Simulation summary

r²SCAN run on Pt2GeSi (Pmc21), -1.5% biaxial strain in the (001) plane finished: unit-cell edge length a = 3.606 Å, lattice parameter b = 5.961 Å, unit-cell edge length c = 5.798 Å, ρ = 13.08 g/cm³, average nearest-neighbor distance = 2.430 Å, distance from platinum to the closest atom in its first coordination shell = 2.399 Å
PET-MAD-S 1.6 (machine-learned potential) run on InAlO3 (R32, no. 155), +2.25% uniaxial strain parallel to [1-100] finished: volume = 10.6 Å^3/atom
EAM (force field) run on CoPd3Ni2 (Amm2, no. 38) finished: volume = 13.2 Å^3/atom
PBE run on zinc-blende SnC (F-43m) finished: ρ = 6.594 g/cm³, average nearest-neighbor distance = 2.203 Å, unit-cell edge length a = 5.087 Å, Sn-site bond length averaged over the 4 nearest neighbours = 2.203 Å
r²SCAN run on NaMoSO (R3m, no. 160), +2% biaxial strain in (0001), no Poisson relaxation finished: density of states within about 0.2 eV of the Fermi energy = 0.425 states/eV per atom, mean magnitude of the group velocity on the Fermi surface = 4.506 10⁵ m/s, E_strained − E_unstrained = 8.468 meV per atom, average in-plane normal stress (+ tensile, − compressive) = 4.713 GPa
GFN1-xTB (tight binding) run on ordered Sn0.5Si1.5GeC (P3m1, no. 156) finished: elastic Debye temperature θD = 380.6 K
PET-OMAD-S (machine-learned potential) run on ordered InP0.8As0.2 (Cm, no. 8) finished: frequency of the lowest Γ-point optical mode (negative values denote imaginary frequencies) = 53.07 1/cm
PBEsol run on NaYSi2O6 (P4/mmm, no. 123) finished: ρ = 4.849 g/cm³, average nearest-neighbor distance = 1.910 Å, unit-cell edge length a = 3.549 Å, unit-cell edge length c = 7.180 Å, Si-site bond length averaged over the 6 nearest neighbours = 1.788 Å
SevenNet-0 (machine-learned potential) run on trimagnesium diphosphide (P-3m1, no. 164) finished: incompressibility = 67 GPa
vdW-DF-C09 run on BiCuCoSn (P3m1, no. 156), same cell size and shape as AuCuCoSn finished: density of states within about 0.2 eV of the Fermi energy = 0.538 states/eV per atom, mean magnitude of the group velocity on the Fermi surface = 5.529 10⁵ m/s
optB88-vdW run on AgCu2In (F-43m, no. 216) finished: formation energy per atom = 0.13 eV per atom
PBE run on MgZnGeO4 (I212121, no. 24), +1.2% uniaxial strain parallel to [010] finished: unit-cell edge length a = 6.758 Å, lattice parameter b = 7.225 Å, unit-cell edge length c = 7.228 Å, ρ = 4.259 g/cm³, average nearest-neighbor distance = 1.841 Å, distance from magnesium to the closest atom in its first coordination shell = 1.982 Å
PBEsol run on Pb4SnS3Se2 (I4mm, no. 107), +0.5% uniaxial strain parallel to [100] finished: volume = 26.4 Å^3/atom
rSCAN run on MgInP2C2 (Pmm2, no. 25) (remark: doubtful: it includes the strain energy of another functional's geometry) finished: formation energy per atom = 0.36 eV per atom
PET-MAD-S 1.6 (machine-learned potential) run on ordered In0.5Al0.5N (P3m1, no. 156), +1.5% uniaxial strain parallel to [0001] finished: E_strained − E_unstrained = 2.631 meV per atom, uniaxial stress (tension positive) = 4.363 GPa
revPBE run on nickel monoxide, 2D slab finished: density of states within about 0.4 eV of the Fermi energy = 0.900 states/eV per atom, spin polarization P close to the Fermi level = -57.99 %, maximum local spin moment = 1.015 Bohr magnetons
PBE+D3(BJ) run on PbFCl-type bismuthyl bromide finished: volume = 20.9 Å^3/atom; vs experiment: volume = 20.64 Å³/atom (diffraction)
PBEsol run on ordered Hf0.5Zr0.5O2 (I-4m2, no. 119) finished: electron effective mass = 0.62 m_0
RPBE+D3 run on ZnSnBr6, 2D slab, in-plane strain: +4%, biaxial finished: electron affinity = 5.25 eV
PBE run on InGaAlSb3 (P3m1, no. 156) finished: volume = 32.0 Å^3/atom
rSCAN run on ordered Al0.5Ga0.5P (Pmm2, no. 25) (remark: doubtful: it includes the strain energy of another functional's geometry) finished: energy per atom referenced to the P-4m2-ordered phase with 22% unlike pairs = 1.033 meV per atom
revPBE run on MnZnSe2 (P3m1, no. 156) finished: magnetic moment = 1.25 μB per atom
PBEsol run on SnGe4Si (P21, no. 4) finished: computed band gap Eg = 0.00 eV
PBEsol run on Mg2Cu3O5 (Imm2) finished: formation energy per atom = -1.33 eV per atom